Simulation summary

At the HSE06 level, Si-site Rh in ZrSiO4 (I41/amd) (1-in-6 replacement) (remark: doubtful) shows a computed largest eigenvalue gap in the neighborhood of the Fermi level of 2.526 eV. Experiment gives undoped ZrSiO4 (I41/amd) a band gap of 7.1 eV (estimate from synchrotron-excited luminescence spectra).

According to r2SCAN+D3(BJ), Pb substituting for Sb in SbSeCl (R-3m) (1 in 8) (remark: doubtful: a missing or small moment may come from starting with too little spin, or none) has a computed largest eigenvalue gap in the neighborhood of the Fermi level of 0.806 eV and a computed electronic gap between occupied and empty levels of 0.000 eV.

At the r²SCAN level, the (101) surface of GdFe2B2 (I4/mmm) (6.7 Å film) shows a γ_surf of 2.01 J m⁻².

At the HISS level, a neutral H interstitial in Zr7C2N5 (P-1) (28-atom cell) shows a DOS within ~0.4 eV of E_F of 0.236 states/eV per atom.

At the r2SCAN+SOC level, a neutral missing Ga atom in PtPdAgGa (P4mm) (pure-element reservoirs, 32-atom supercell) (remark: doubtful: it includes the strain energy of another functional's geometry) shows an E_form of 1.67 eV.

At the r²SCAN level, a neutral missing Zn atom (site 6 of 7) in ordered Mg0.125Zn0.875O (Cm) (pure-element reservoirs, 32-atom supercell) shows an E_form of 6.07 eV.

At the HSE12 level, Sr2Cu2CoO2S2 (I4/mmm) shows a largest atomic spin magnetic moment of 2.622 μB. Experiment gives it an ordered moment of 3.81 μB (for Co, powder neutron diffraction).

According to r²SCAN, the (110) facet of CsPdBr3 (C2/c) (6.3 Å thick film) has an E_vac − E_CBM of 3.94 eV.